{"formula": "InGa3Al2N6", "sg": "Cm", "xc": "HSE06@PBE", "computed smallest direct gap [eV]": 2.999}
{"formula": "PtAu", "sg": "R-3m", "xc": "DFT (LDA)", "lattice constant a [Å]": 2.788, "lattice constant c [Å]": 13.90, "density [g/cm³]": 20.87, "mean distance to the nearest neighbour [Å]": 2.788, "shortest distance from Au to another atom [Å]": 2.788}
{"formula": "PbLaSn2O6", "sg": "R32", "xc": "DFT-PBE", "volume [Å³/atom]": 14.7}
{"formula": "LiBiHf2O6", "sg": "R3", "xc": "DFT-PBEsol", "computed smallest direct gap [eV]": 3.117}
{"formula": "Ce3Ga", "sg": "Pm-3m", "case": "at 0.5 GPa", "xc": "DFT (LDA)", "lattice constant a [Å]": 4.463, "density [g/cm³]": 9.153, "mean distance to the nearest neighbour [Å]": 3.156, "shortest distance from Ga to its first shell of neighbours [Å]": 3.156, "longest distance from Ga to its first shell of neighbours [Å]": 3.156, "change in volume [%]": -0.694}
{"formula": "Fe5CoPtNi", "sg": "P4/mmm", "case": "+1.6% uniaxial strain along [010]", "xc": "DFT-r2SCAN", "density of states within about 0.2 eV of the Fermi level [states/eV per atom]": 0.811, "spin polarisation near the Fermi level [%]": -64.14, "largest spin moment on one atom [μB]": 3.009}
{"formula": "In2AlAs2Sb", "sg": "P3m1", "case": "under 2 GPa", "xc": "DFT-PBE", "volume [Å³/atom]": 28.8}
{"formula": "GeSi7C8", "sg": "P3m1", "xc": "DFT-PBE", "volume [Å³/atom]": 10.7}
{"formula": "BaSrHf2O6", "sg": "P4/mmm", "xc": "HSE06@PBE", "computed smallest direct gap [eV]": 5.717}
{"formula": "Mg2Zn2SeTe3", "sg": "Fmm2", "case": "under uniaxial strain of -1.5% in the [100] direction", "xc": "DFT-r2SCAN", "volume [Å³/atom]": 29.1}
{"formula": "B3N2P", "sg": "Cm", "case": "under uniaxial strain of +1.2% in the [010] direction", "xc": "MACE-MPA-0+D3(BJ) (machine-learned potential)", "remark": "doubtful: it relaxed to a cell whose proportions differ from the given one's by over 8%", "energy relative to the unstrained cell [meV/atom]": 0.901, "uniaxial stress, positive in tension [GPa]": 3.203}
{"formula": "Au4OS", "sg": "P-43m", "xc": "DFT-PBEsol", "formation energy [eV/atom]": 0.03}
{"formula": "MnAl2B6", "sg": "R-3m", "xc": "DFT-PBE", "formation energy [eV/atom]": -0.11}
{"formula": "rock-salt LiBr", "sg": "Fm-3m", "xc": "DFT-PBEsol", "volume [Å³/atom]": 19.8, "experiment": "volume = 20.81 Å³/atom (diffraction)"}
{"formula": "CuPt-ordered InGaAs2", "sg": "R3m", "xc": "PBE+D3(BJ)", "computed band gap [eV]": 0.00, "experiment": "Ga0.5In0.5As (alloy, F-43m): band gap = 0.75 eV"}
{"formula": "WTe2", "case": "sheet", "xc": "WC", "hole mass (harmonic mean over directions) [m_e]": 0.423}